Computed values

crystal & space group & system & method & calculated band gap [eV] & measured \\
\hline
TaLaBa$_{2}$O$_{6}$(010) & C2/m & 6.1 Å thick & HSE06@PBE & 3.70 & - \\
AuBr & P4$_{2}$/ncm & atomically thin sheet, 2-layer & hybrid DFT (HSE06) & 2.67 & - \\
2H-WS2 & P63/mmc & sheet, 4 layers & HSE06@PBE & 1.64 & WS2 (P63/mmc): optical gap 1.98 eV (nanostructure, 1 layer, room-temperature photoluminescence) \\
PbK$_{2}$SiTe$_{4}$(010) & C2/m & 4.2 Å thick & WC & 1.75 & - \\
NbZrHfTiO$_{8}$ & Pmmm & - & DFT (PBEsol) & 0.00 & - \\
GaLiS$_{2}$(110) & I-42d & 8.0 Å thick & HSE06@PBE & 3.85 & GaLiS2 (Pna21): optical gap 4.02 eV (at 80 K, from a Tauc plot of absorption, on a single crystal) \\
tetradymite (Bi2Te2S) & R-3m & sheet, 1 layer & HSEsol & 1.39 & bulk Bi2Te2S (R-3m): band gap 0.22 eV (polycrystal, from the Seebeck coefficient against temperature) \\
KNaLa2Sn4O12 & Pmm2 & - & HSE06@PBE & 2.82 & - \\
RhCoFe$_{2}$ & Fm-3m & - & DFT (PBE) & 0.00 & - \\
BaSeS & Cc & (010) surface, 4.9 Å film & HSE06@PBE & 2.69 & - \\
rock-salt PbTe & Fm-3m & - & WC & 0.59 & band gap 0.19 eV (rock salt, 4 K, earlier experiment) \\
Li$_{4}$C$_{2}$PN$_{3}$ & Amm2 & - & DFT (LDA) & 1.88 & - \\
Pb$_{4}$SeS$_{3}$ & Pm-3m & - & DFT (LDA) & 0.30 & - \\
monoclinic Li$_{2}$CO$_{3}$ & - & - & GLLB-SC & 8.60 & optical gap 7.5 eV (roughly, between 7.1 and 7.6 eV by the onset's assumed shape, at 295 K, by reflection electron energy loss spectroscopy) \\
Al2ZrO5 & Cmcm & - & DFT (PBE) & 4.79 & - \\
GaBNP(11-20) & R3m & 4.8 Å thick & HSE06@PBE & 1.37 & - \\